Computed values

formula  symmetry  case  functional  result  lab value
Al2CO  R-3m  -  HSE  calculated smallest direct band-gap energy Eg,dir 3.96 eV; density ρ 2.95 g cm⁻³  Al2CO (wurtzite, P63mc): density 3.09 g/cm³ (X-ray density)
TmNi2Si2  I4/mmm  -  r²SCAN  E_form -0.88 eV atom⁻¹  -
YZr2Mo6  P-3m1  (0001) facet  GGA-PBE  vacuum work function 2.69 eV  -
ThHfSi  I4/mmm  (001) facet  r²SCAN  vacuum work function 2.73 eV  -
liberite (Li2BeSiO4)  -  -  DD-r2SCANH  DD-r2SCANH minimum direct gap minus fundamental gap 0.29 eV  -
layered antiperovskite Li7O2Br3  I4/mmm  -  r²SCAN  V/N 13.9 Å^3/atom  volume 14.66 Å³/atom (diffraction)
Li4Sc5Po6Te4  C2/m  -  r2SCAN+rVV10  net magnetization 0.00 μB per atom  -
Mg2HfZrAs4  I-4m2  -  r²SCAN  net magnetization 0.00 μB per atom  -
PbHfO3  R3c  start: r²SCAN  G0W0@r2SCAN  G0W0-corrected r2SCAN minimum direct band gap 4.49 eV; direct QP gap minus fundamental QP gap (G_0W_0 from r2SCAN) 0.00 eV  PbHfO3 (perovskite, Pbam): band gap 3.4 eV (optical measurement)
SnSe with Na impurities at 10^18.35 cm⁻³, grown at 300 °C under conditions corresponding to 0.98 on a scale from anion-poor (0) to anion-rich (1)  -  -  HSE (33% exact exchange) defect energies in mass action  log₁₀ of the valence-band hole concentration in cm⁻³ 18.37; common logarithm of the compensating charge per cubic centimetre 12.14; supersaturation in energy terms -0.0917 eV  -
CaNi4B  P6/mmm  -  r²SCAN  density ρ 6.48 g cm⁻³; ΔE vs. competing phases -6 meV/atom; E_coh per atom 4.76 eV atom⁻¹; density of states at the Fermi level 0.52 per eV per atom  -
LaPtP  I41md  -  r²SCAN  net magnetization 0.00 μB per atom  -
K2BaTe2  P-3m1  -  r2SCAN+rVV10  V/N 43.0 Å^3/atom  -
GaSb (Sn knock-on, strain −2.5%)  -  -  PBEsol Born-Oppenheimer dynamics  displacement threshold 8.87 eV  -
SrNdGaO4  I4mm  -  r²SCAN  density ρ 6.68 g cm⁻³; ΔE vs. competing phases 4 meV/atom  -
ZrS2Cl2  C2/m  -  HSE06+D3  E_form -1.59 eV atom⁻¹  -
K2Li3YO4  P-1  -  r2SCAN+rVV10  density ρ 3.20 g cm⁻³; ΔE vs. competing phases 48 meV/atom; E_coh per atom 4.51 eV atom⁻¹  -
RaBeSe2  C2/m  -  r2SCAN+rVV10  V/N 26.4 Å^3/atom  -
CaSiN2  P212121  -  PBEsol, at the ground state's structure  estimated energy separation from the Ce³⁺ 5d state to the conduction band minimum 1.50 eV  -
bridged dimer structure H3CO–Si(NH)–O–Si(O)–OCH3  -  -  GGA-PBE  strain plus steric repulsion energy 1.32 eV per dimer; ionization energy 3.79 eV  -
La2CdSe4  I-42d  -  r2SCAN+rVV10  E_form -1.82 eV atom⁻¹  -
LaTc2B2  Fddd  -  r²SCAN  largest atom-resolved magnetic moment 0.44 μB; saturation magnetisation μ_0M_s 0.19 T; Fermi-level spin polarization magnitude 0.0 %; magnetic energy difference ΔE = E_other − EFM (lowest-energy other order) 17 meV per magnetic atom  -
beta-BiB3O6  P21/c  spin polarization neglected  r²SCAN  calculated bandgap energy 3.82 eV  BiB3O6 (C2): band gap 4.55 eV (single crystal)
Cs6LaSc(AsO4)4  P2/c  -  HSE  calculated bandgap energy 5.73 eV  -
YbPt2Si2  I4/mmm  -  r²SCAN  V/N 17.1 Å^3/atom  -
PrNiHgH2  P63/mmc  (11-20) facet, spin polarization neglected  r²SCAN  vacuum work function 3.53 eV  -
CsLiIr4Ge4  P4/mmm  (001) facet  GGA-PBE  surface energy per unit area 0.25 J m-2  -
Cs4NaGdO4  P21212  -  r²SCAN  V/N 25.2 Å^3/atom  -
BaRh2B2  I4/mmm  (001) facet, alt. termination  GGA-PBE  surface energy per unit area 1.02 J m-2  -
KNa2CuO2  I4mm  -  r²SCAN  density ρ 2.98 g cm⁻³; ΔE vs. competing phases 7 meV/atom; E_coh per atom 3.33 eV atom⁻¹  -
Pt2AuGa  P2/m  -  r²SCAN  density ρ 17.51 g cm⁻³; ΔE vs. competing phases 70 meV/atom; E_coh per atom 4.77 eV atom⁻¹; density of states at the Fermi level 0.25 per eV per atom  -
BiSbS3  Pnma  -  r2SCAN+rVV10  net magnetization 0.00 μB per atom  -